* monoclinic TiNb5C3N3 in Cm: PET-OMat-S (machine-learned potential) Voigt–Reuss–Hill shear modulus 143.4 GPa, polycrystalline Young's modulus (Hill) 366.8 GPa, ν_VRH 0.279
* NaBiO2 in I41/amd: DFT (PBE) CBM effective mass 0.27 m0
* Si3CGe2 in Imm2, (100) surface, 7.2 Å film: DFT (PBEsol) electron work function 4.82 eV
* CsCl-type TiRu: WC near-Fermi-level density of states (DOS, window half-width ≈ 0.4 eV) 0.301 states/eV per atom
* hexagonal WMoSe4 in P-6m2, substitutional scandium on the tungsten site, 1 of 4 replaced: rev-vdW-DF2 (remark: doubtful) cell spin magnetic moment 0.154 μB, largest single-site spin moment (m_max) 0.023 μB
* ZnCo2S4 in I41/amd, Ti substituting for Co, 1 in 8: DFT (PBEsol) length of lattice vector a 6.753 Å, unit-cell edge length c 9.523 Å, mean dopant-site bond length (CN = 6) 2.407 Å, per-atom volume change ΔV/V0 1.709 %
* fcc La in Fm-3m, neutral O interstitial, 36-atom cell, from the pure elements: DFT (LDA) (remark: doubtful: it includes the strain energy of another functional's geometry) defect formation enthalpy ΔHf -5.85 eV
* tetragonal Hf3TiO8 in I-42m, neutral interstitial hydrogen, periodic cell with 24 atoms: TPSS cell spin magnetic moment 1 μB, largest single-site spin moment (m_max) 0.592 μB
* orthorhombic LaTh2Ir3Cd3 in Amm2: optB88-vdW calculated energy gap 0.00 eV
* (0001) 4H-elemental silver surface, 7.0 Å thick layer: DFT (PBEsol) (remark: doubtful) near-Fermi-level density of states (DOS, window half-width ≈ 0.2 eV) 0.306 states/eV per atom
* Hg2Zn2S3Se in P3m1: Stillinger-Weber (force field) minimum optical phonon frequency ω_min at the Γ point (imaginary modes negative) 43.71 1/cm
* chalcopyrite BeSnP2: DFT (PBE) bulk elastic modulus 73 GPa
* (110) L10 NiPd surface, 3.8 Å thick layer: DFT (PBE) (remark: doubtful: it includes the strain energy of another functional's geometry) surface energy 1.69 J/m²
* tetragonal Cu2BrCl in P-4m2: DFT (PBEsol) Voigt–Reuss–Hill shear modulus 11.78 GPa, polycrystalline Young's modulus (Hill) 33.11 GPa, alloy formation enthalpy from the F-43m parent compounds CuCl and CuBr 3.601 meV per atom, ν_VRH 0.406, longitudinal wave velocity of the polycrystalline aggregate 3.852 km/s, S-wave velocity of the polycrystalline material 1.535 km/s
* MgZnSe2 in R3m, (11-20) surface, 10.2 Å film: DFT (LDA) electron affinity (EA) 3.94 eV
* orthorhombic NbPS in Immm: DFT (PBEsol) cell volume per atom 15.8 Å³ per atom; vs experiment: volume 16.08 Å³/atom (diffraction)
* L12 Pt3Ni in Pm-3m, neutral nickel vacancy defect, periodic cell with 32 atoms: DFT (r2SCAN) (remark: doubtful) cell spin magnetic moment 1.904 μB
* rhombohedral ZnSiPAs in R3m, neutral arsenic on the zinc site, periodic cell with 28 atoms: revPBE+D3(BJ) near-Fermi-level density of states (DOS, window half-width ≈ 0.4 eV) 0.168 states/eV per atom
* Ni2GeSi in Pmn21, (010) surface, 10.7 Å film: DFT (LDA) (remark: doubtful: it includes the strain energy of another functional's geometry) surface energy 2.17 J/m²
* (110) cubic PbGe surface in F-43m, 4.6 Å thick layer: DFT (PBE) calculated Eg^dir 0.809 eV
* rhombohedral LaBiO3 in R3c, substitutional germanium on the bismuth site, 1 of 6 replaced: DFT (PBEsol) ΔE_sub 0.86 eV
* monoclinic GeSSe in Pc: PET-OMAD-S+D3(BJ) (machine-learned potential) ΔHf -0.31 eV atom⁻¹
* (11-20) wurtzite cadmium telluride surface, 11.5 Å thick layer: optB88-vdW surface energy 0.31 J/m²
* rhombohedral Fe3GaO6 in R3, substitutional germanium on the gallium site, 1 of 4 replaced: DFT (PBE) cell spin magnetic moment 19 μB, largest single-site spin moment (m_max) 3.747 μB